We ran AM05 on Hf1 Se8 Ti1 Zr2 (Pmm2) and found that its calculated band-gap energy is 0.00 eV.
When LaIr3 (R-3m) (+1.6% biaxial strain in the (0001) plane, other dimensions held) is calculated with PBEsol, the calculated band-gap energy is 0.00 eV. Experiment gives unstrained LaIr3 (R-3m) a band gap of 0 eV (a metal, no gap).
We ran HSE06@PBE on an atomically thin sheet of C1 O2 Sn2 (+1.5% in-plane biaxial strain) and found that its calculated band-gap energy is 2.10 eV.
We ran revPBE on InGaPAs (P3m1) (+2.4% biaxial strain in the (0001) plane, other dimensions held) and found that its calculated band-gap energy is 0.00 eV.
We ran LDA on O5 Ti1 W1 (I4mm) and found that its calculated band-gap energy is 0.62 eV.
When B1 Co1 Ni1 (Fmmm) is calculated with PBE, the calculated band-gap energy is 0.00 eV.
We ran rSCAN on Pt2Pd2GeSi3 (Pm) (+2% biaxial strain in the (001) plane) and found that its calculated band-gap energy is 0.00 eV.
We ran PW91 on Al3 In1 Sb4 (Pmm2) (-2.25% (100) biaxial strain, out-of-plane dimension fixed) and found that its calculated band-gap energy is 0.80 eV.
We ran PBE0@PBE on Ge1 Se1 Sn2 Te2 (P3m1) (+3% [1$\bar{1}$00]/[0001] shear strain) and found that its calculated band-gap energy is 1.00 eV.
When Mo1 N2 V1 (R$\bar{3}$m) (with the lattice vectors of TaMoN$_{2}$) is calculated with PBE, the calculated band-gap energy is 0.00 eV.
When In1 N3 Sc1 Y1 (I4mm) (under biaxial strain of -3% in the (100) plane) is calculated with GW (G0W0 from PBEsol), the calculated band-gap energy is 1.27 eV.
We ran r2SCAN0 on Mg1 O2 Sn1 (P2$_{1}$/m) (uniaxial [010] strain of +1%) and found that its calculated band-gap energy is 3.53 eV.
We ran LAK on AgInClBr (Amm2) (-0.5% uniaxial strain along [100]) and found that its calculated band-gap energy is 1.71 eV.
We ran PBE on Hf1 O6 Pb2 Zr1 (Cm) and found that its calculated band-gap energy is 3.06 eV.
When C2 Hf1 W1 (R$\bar{3}$m) (under biaxial strain of +2.4% in the (11$\bar{2}$0) plane) is calculated with SCAN, the calculated band-gap energy is 0.00 eV.
When Ag5 Mg3 Y2 (Amm2) (with the lattice vectors of Y$_{2}$Mg$_{3}$Cd$_{5}$) is calculated with optB88-vdW, the calculated band-gap energy is 0.00 eV.